DFT results

According to revPBE+D3(BJ), demicheleite-(Br) (BiBrS) (biaxially strained by +3% in the (100) plane) has a calculated smallest direct gap of 1.912 eV. As measured, BiBrS (Pnma) has a smallest direct gap of 2.03 eV (film, photothermal deflection spectroscopy).

At the DFT-PBE level, Hg4SSeTe2 (Pm) (external pressure of 1.5 GPa) shows a length of lattice vector a of 6.301 Å, a b of 4.465 Å, a lattice parameter c of 8.950 Å, a ρ_calc of 7.707 g/cm³, a nearest-neighbor distance averaged over all atoms of 2.671 Å and a Hg-site bond length averaged over the 4 nearest neighbours of 2.740 Å.

At the DFT-PBEsol level, FeMnNiPd (Pmmm) shows a density of states N(E) averaged over approximately EF ± 0.2 eV of 1.006 states/eV per atom, a spin polarization ratio near the Fermi energy of -56.68 % and a maximum local spin moment of 3.429 μB.

According to DFT (LDA), a two-dimensional structure of SeTeW (remark: doubtful: it includes the strain energy of another functional's geometry) has a formation energy of -0.28 eV atom⁻¹.